Benchmark for GdRh2Si2 (I4/mmm)

### Lattice constant a
| source | value | notes |
|---|---|---|
| HSE06+D3 | 3.985 Å | calculated |
| r2SCANh | 4.041 Å | calculated |
| r2SCAN+D3 | 4.029 Å | calculated |
| LDA | 3.992 Å | calculated |
| PBE | 4.071 Å | calculated |
| PBE0 | 4.038 Å | calculated |
| HSE06 | 4.038 Å | calculated |
| PBEsol | 4.023 Å | calculated |
| PBE+D3 | 4.026 Å | calculated |
| r2SCAN+rVV10 | 4.037 Å | calculated |
| r2SCAN | 4.049 Å | calculated |
| RPBE | 4.098 Å | calculated |
| optB86b-vdW | 4.051 Å | calculated |
| revPBE+D3 | 4.002 Å | calculated |
| lab | 4.042 Å | ThCr2Si2-type tetragonal, powder X-ray diffraction |

### Lattice constant c
| source | value | notes |
|---|---|---|
| LDA | 9.897 Å | calculated |
| r2SCAN | 10.02 Å | calculated |
| r2SCAN0 | 9.954 Å | calculated |
| PBE | 10.06 Å | calculated |
| revPBE+D3 | 9.884 Å | calculated |
| HSE06 | 9.999 Å | calculated |
| B3LYP | 10.07 Å | calculated |
| PBEsol | 9.967 Å | calculated |
| vdW-DF-cx | 9.985 Å | calculated |
| PBE0 | 9.983 Å | calculated |
| RPBE | 10.12 Å | calculated |
| r2SCAN+D4 | 9.982 Å | calculated |
| BEEF-vdW | 10.06 Å | calculated |
| HSEsol | 9.937 Å | calculated |
| lab | 9.986 Å | ThCr2Si2-type tetragonal, powder X-ray diffraction |

### Band gap
| source | value | notes |
|---|---|---|
| r2SCAN | 0.00 eV | calculated |
| r2SCAN+rVV10 | 0.00 eV | calculated |
| PBE | 0.00 eV | calculated |
| lab | 0 eV | a metal, no gap |